First-principles data

compound  symmetry  case  method  remark  result  experimental value
Fe3Ni5  R-3m  -  r²SCAN  -  lattice parameter a 2.498 angstrom; c-axis length 48.97 angstrom; theoretical density 8.679 g/cm3; mean distance to the closest neighbouring atom 2.492 angstrom; min. Fe–1NN distance 2.490 angstrom; longest Fe–neighbour distance in the first coordination sphere 2.513 angstrom  -
HfWSe4  P2/m  -  r²SCAN  -  electronic density of states near the Fermi level (within about 0.2 eV) 0.521 states/eV per atom  -
SbS2  C2/m  started as C2  LDA  doubtful: it includes the strain energy of another functional's geometry  total-energy difference E − E_C2/m 0.90 meV/atom  -
ordered Mg$_{0.25}$Cd$_{0.25}$Hg$_{0.5}$Se  I$\bar{4}$2m, tetragonal  -  SevenNet-0 (machine-learned potential)  without LO-TO splitting  highest Γ-point phonon frequency 240 cm⁻¹  -
Pt4NiAl2Ru3  Amm2  -  GGA-PBEsol  -  electronic density of states near the Fermi level (within about 0.2 eV) 1.036 states/eV per atom; Voigt–Reuss–Hill shear modulus 113.2 GPa; Young's modulus (Voigt–Reuss–Hill average) 296.0 GPa; ν$_{H}$ 0.308; longitudinal sound speed in the polycrystalline material 5.308 km/s; polycrystalline shear wave velocity 2.796 km/s  -
orthorhombic SiSe2  Ibam  +1.5% biaxial strain in the (001) plane  HSE06@PBE  -  calculated electronic band gap 2.70 eV  unstrained SiSe2 (phase not stated): band gap = 2.4 eV
Ga$_{6}$InAs$_{6}$Sb  R3m, rhombohedral  at 8 GPa  HSE  -  calculated electronic band gap 0.90 eV  -
silver tetracyanoborate  P$\bar{4}$3m, cubic  uniaxial strain ∥ [001]: -0.8%  HSE  doubtful  harmonic average of the effective mass of holes over crystal directions 5.019 m₀  -
Mo$_{2}$W$_{3}$Nb$_{3}$  Cmm2, orthorhombic  uniaxial strain ∥ [100]: +2%  HSE  -  calculated electronic band gap 0.00 eV  -
UTlF$_{6}$  R$\bar{3}$, rhombohedral  -  revM06  -  net magnetization 0.12 Bohr magnetons per atom  -
Ag$_{6}$Si  P4/mmm, tetragonal  -  HSE  -  electronic density of states near the Fermi level (within about 0.2 eV) 0.265 states/eV per atom  -
Co$_{6}$MgAs$_{4}$  P$\bar{6}$m2, hexagonal  -  PET-OMat-S (machine-learned potential)  -  cell volume per atom 13.0 Å³ per atom  -
ordered Ta$_{0.5}$Nb$_{0.5}$WSi$_{2}$C$_{4}$  Cm, monoclinic  -  r²SCAN  -  cell volume per atom 11.9 Å³ per atom  -
SnZr$_{2}$  I4/mcm, tetragonal  -  revTPSS  -  calculated electronic band gap 0.00 eV  -
W$_{2}$SnHfO$_{10}$  Cm, monoclinic  in the HfVW$_{2}$O$_{10}$ lattice  GW (G₀W₀@r2SCAN)  -  calculated minimum direct energy gap 1.793 eV  -
In2PBi  I-42d  -  r2SCAN+rVV10  -  calculated electronic band gap 0.00 eV  -
Al$_{2}$NaS$_{3}$I  Cm, monoclinic  -  vdW-DF-C09  doubtful  harmonic average of the effective mass of holes over crystal directions 0.743 m₀  -
auric chloride  P2$_{1}$/c, monoclinic  at 2 GPa  PET-OMAD-S+D3(BJ) (machine-learned potential)  -  cell volume per atom 21.5 Å³ per atom  AuCl3 (P21/c) at ambient pressure: volume = 26.81 Å³/atom (diffraction)
CsKH2I4  I422  -  SCAN  -  cell volume per atom 38.8 Å³ per atom  -
GaV$_{3}$C  Pm$\bar{3}$m, cubic  in the Ti$_{3}$GaC lattice  r2SCAN+SOC  -  net magnetization 0.91 Bohr magnetons per atom  -
CuNpCsS$_{3}$  Cmcm, orthorhombic  -  HSE  -  max. atomic spin moment m$_{s}$ 2.896 μ_B  -
Hg$_{3}$S$_{2}$Se  R3m, rhombohedral  -  MACE-MPA-0 (machine-learned potential)  -  bulk modulus 45 GPa  -
ZrHfS3Se  Cm  -  rev-vdW-DF2  -  ΔE$_{f}$ -1.63 eV per atom  -
Al$_{4}$Cu$_{2}$Ni  Cmmm, orthorhombic  -  r²SCAN  -  cell volume per atom 13.7 Å³ per atom  -
lanthanum(III) fluoride  P6$_{3}$/mmc, hexagonal  uniaxial strain ∥ [0001]: +2%  TASK  -  optical transition energy (median) 13.99 eV  -
Pt$_{2}$HfNbTe$_{8}$  C2/m, monoclinic  -  r2SCAN+rVV10  -  Te-site bond length averaged over the 3 nearest neighbours 2.768 angstrom  -
CdLaPS  R$\bar{3}$m, rhombohedral  -  r²SCAN  -  cell volume per atom 25.0 Å³ per atom  -
InScLa$_{2}$O$_{6}$  P2$_{1}$/c, monoclinic  at 6 GPa  PET-OMAD-S (machine-learned potential)  -  cell volume per atom 13.2 Å³ per atom  -
3R-niobium(IV) sulfide  -  uniaxial strain ∥ [11$\bar{2}$0]: +2%  LDA  doubtful: the average over energy may be far from the value at the Fermi level itself, and can even change the other way  electronic density of states near the Fermi level (within about 0.2 eV) 0.896 states/eV per atom  -
Y2CrAlO6  P4/mmm  -  r²SCAN  not the ground state  C33 441.2 GPa; C44 109.9 GPa; max. atomic spin moment m$_{s}$ 2.400 μ_B; ν$_{H}$ 0.249; longitudinal sound speed in the polycrystalline material 8.349 km/s; polycrystalline shear wave velocity 4.827 km/s  -
CuAgBa$_{2}$Te$_{2}$F$_{2}$  P$\bar{4}$m2, tetragonal  -  GGA-PBEsol  -  cell volume per atom 23.0 Å³ per atom  -
ZrIrCo4  F-43m  +1.5% uniaxial strain along [001]  PBEsol+DMFT  -  max. long-lived d moment (PM state) 0.668 μ_B; highest instantaneous on-site magnetic moment of the d electrons 1.562 μ_B; effective mass enhancement 1.904  -